* trigonal Al2Se3 (No. 164), uniaxial strain ∥ [1-100]: +1.6%: HSE06@PBE calculated electronic band gap 0.9 eV [experiment: unstrained Al2Se3 (α): band gap 3.1 eV]
* tetragonal YTaO4 (No. 115): HSE06@PBE calculated electronic band gap 4.4 eV [experiment: YTaO4 (phase not stated): optical gap 5.0 eV (luminescence excitation spectrum)]
* WSO6 (P4mm): LAK (remark: doubtful) harmonic mean of the directional hole effective masses 1.493 m_e
* monoclinic InB5AsSb5 (No. 8): DFT-PBE calculated electronic band gap 0.0 eV
* D022 MoAl3: PET-OMat-S (machine-learned potential) ΔEf -0.3 eV per atom
* fluorite-type SrCl2 (No. 225): HSE06+D3(BJ)-ATM calculated electronic band gap 6.7 eV [experiment: band gap 7.5 eV (Cl K and L2)]
* trigonal AlYO3 (No. 156): PBE+D3(BJ) unit-cell edge length a 3.318 Å, unit cell dimension c 6.313 Å, mass density 4.520 g/cm³, mean NN distance 1.963 Å [experiment: AlYO3 (orthorhombic, Pnma): density 5.35 g/cm³ (single crystal, undoped)]
* Ge3Si2C (P3m1), -1% biaxial strain in the (11-20) plane: DFT-PBEsol average DOS within approximately ±0.2 eV of the Fermi level 0.084 states/eV per atom, energy difference ΔE with respect to the unstrained lattice 2.510 meV/atom, average in-plane stress (tensile positive) -2.091 GPa
* WO3 (Cmcm), +3% shear strain between [001] and [100]: HSE06@PBE calculated electronic band gap 2.9 eV [experiment: unstrained WO3 (phase not stated): band gap 2.7 eV (indirect, approximate)]
* orthorhombic Ni2ZnP2O8 (No. 70): PBE+U volume per atom 11 Å^3/atom
* InAlSbAs (Pmm2): WC calculated electronic band gap 0.0 eV
* 2H-WSe2: DFT-HSE06 calculated direct band gap 1.935 eV [experiment: smallest direct gap 1.69 eV (0 K, reflectance of the A exciton)]
* rhombohedral SnGe (No. 166): GFN1-xTB (tight binding) volume per atom 29 Å^3/atom
* TaWSe4, isolated sheet, using the TaWS4 cell parameters: DFT-PBE electron work function 5.3 eV
* monoclinic Au4Pb2P3Sb (No. 8), uniaxial strain ∥ [100]: +2%: DFT-PBE calculated electronic band gap 0.0 eV
* tetragonal WS2 (No. 136): DFT-r2SCAN volume per atom 18 Å^3/atom [experiment: WS2 (R3m): volume 17.74 Å³/atom (diffraction)]
* rhombohedral Ge7Si3 (No. 160), +0.8% isotropic strain within the (10-10) plane: PET-OMat-S (machine-learned potential) volume per atom 23 Å^3/atom
* Sn7Ge3Si6 (Pm): r2SCAN+SOC average DOS within approximately ±0.4 eV of the Fermi level 0.130 states/eV per atom
* rhombohedral SrAl2TiO6 (No. 155), P = 2.5 GPa: DFT-HSE06 calculated electronic band gap 3.1 eV
* cubic MgO (No. 216): DFT-r2SCAN Voigt–Reuss–Hill shear modulus 51.36 GPa, VRH Young's modulus 136.1 GPa, elastic stiffness constant C11 159.2 GPa, elastic stiffness constant C12 114.5 GPa, elastic stiffness constant C44 88.73 GPa [experiment: MgO (cubic, Fm-3m): Young's modulus 320 GPa; MgO (periclase (rocksalt), Fm-3m): shear modulus 130.2 GPa (298 K, adiabatic)]
* hexagonal SnMo3S8 (No. 187): DFT-PBEsol average DOS within approximately ±0.4 eV of the Fermi level 0.088 states/eV per atom
* W2AlNi (Pmm2), at 8 GPa: DFT-PBEsol volume per atom 14 Å^3/atom
* tetragonal WP2 (No. 139), using the WAs2 cell parameters: DFT-r2SCAN calculated electronic band gap 0.0 eV [experiment: unstrained WP2 (Cmc21): band gap 0 eV (a metal, no gap)]
* In2GaP3 (Imm2), +4.5% shear strain between [010] and [001]: DFT-r2SCAN (remark: without LO-TO splitting) ω_max(Γ) 368 cm⁻¹